{"formula": "K2Au2SnS4", "sg": "P-1", "xc": "vdW-DF2", "formation energy per atom [eV per atom]": -0.82}
{"formula": "CdCl2-type nickel diiodide", "xc": "BEEF-vdW, with its ensemble's spread", "formation energy per atom [eV per atom]": -0.14, "experiment": "formation enthalpy -96.4 kJ/mol (at 298 K, from a review of thermodynamic data)"}
{"formula": "monoclinic LuCd4O(BO3)3", "sg": "Cm, monoclinic", "xc": "optB86b-vdW", "formation energy per atom [eV per atom]": -2.14}
{"formula": "CsTbCdSe3", "sg": "Cmcm", "xc": "revTPSS", "formation energy per atom [eV per atom]": -1.43}